| compound | symmetry | system | functional | remark | result | measured |
|---|---|---|---|---|---|---|
| antimony(V) oxide | P2_1/c, #14 | biaxially strained by -1.6% in the (100) plane | DFT (r2SCAN) | - | me* 0.25 m0 | - |
| PtS2 | P-3m1 | -1.5% uniaxial strain along [11-20] | r2SCAN+rVV10 | doubtful: it relaxed to a cell whose proportions differ from the given one's by over 8% | calculated band gap 0.8 eV | unstrained PtS2 (P-3m1): band gap 0.95 eV (layer-type structure) |
| Al2SeS | P-6m2, #187 | - | PBE+D3 | - | directional harmonic mean hole mass ⟨1/mh*⟩⁻¹ 0.504 m0 | - |
| SrFeO2 | P4/mmm, #123 | spin polarization neglected | hybrid DFT (HSE06) | - | calculated band gap 0.0 eV | - |
| TiAl3O6 | R3 | +1.5% biaxial strain in the (0001) plane | rev-vdW-DF2 | - | near-Fermi-level density of states (DOS, window half-width ≈ 0.2 eV) 0.489 states/eV per atom; spin polarization near EF 100 %; largest local magnetic moment (spin contribution) 0.868 μ_B; E_strain 6.021 meV/atom; half-trace of the in-plane stress tensor (compression negative) 7.140 GPa | - |
| ZnTiBi2 | P3m1 | +2.4% biaxial strain in the (0001) plane, other dimensions held | DFT (PBE) | - | mean nearest-neighbour distance 2.776 Å; shortest Zn nearest-neighbour distance 2.785 Å; longest center-to-vertex distance in the Zn coordination polyhedron 3.032 Å | - |
| Li2PdH4 | I4/mmm, #139 | - | DFT (r2SCAN) | - | C33 68.90 GPa; C44 3.36 GPa; Voigt-Reuss-Hill Poisson ratio ν_VRH 0.328 | - |
| AlGa2As3 | I-4m2, #119 | using the AlGa2P3 cell parameters | DFT (PBEsol) | - | mean nearest-neighbour distance 2.359 Å; mean bond length between the As site and its 4 nearest neighbours 2.360 Å | - |
| Li2CdZnP2 | R3m, #160 | biaxially strained by -2% in the (0001) plane | DFT (PBEsol) | - | lowest optical phonon frequency at Γ (imaginary shown as negative) 81.07 cm⁻¹ | - |
| polar orthorhombic zirconium dioxide | - | under uniaxial strain of +0.8% in the [001] direction | r2SCAN0 | - | calculated smallest direct gap 6.735 eV | unstrained ZrO2 (monoclinic, P21/c): smallest direct gap 5.3 eV (electron energy loss spectroscopy) |
| W4Se5S3 | Cm, #8 | biaxially strained by -3.6% in the (100) plane | GFN1-xTB (tight binding) | - | E_strain 34.31 meV/atom; half-trace of the in-plane stress tensor (compression negative) -9.021 GPa | - |
| hexagonal gallium(II) sulfide | - | biaxially strained by -1.5% in the (0001) plane | PBE+D3(BJ) | - | lowest optical phonon frequency at Γ (imaginary shown as negative) 22.21 cm⁻¹ | - |
| 1T-hafnium disulfide | P-3m1, #164 | biaxially strained by -1.5% in the (0001) plane | PBE+D3(BJ) | - | calculated band gap 0.8 eV | HfS2 (P-3m1): band gap 1.96 eV (n-type) |
| InSb3Se6 | - | sheet | WC | - | calculated smallest direct gap 1.023 eV | - |
| 2H-tungsten diselenide | - | biaxially strained by -0.75% in the (0001) plane | DFT-LDA | - | calculated band gap 0.9 eV | unstrained WSe2 (layer-type, P63/mmc): band gap 1.2 eV |
| Hf2CN | Imma, #74 | - | DFT (PBEsol) | - | ΔHf -1.6 eV atom⁻¹ | - |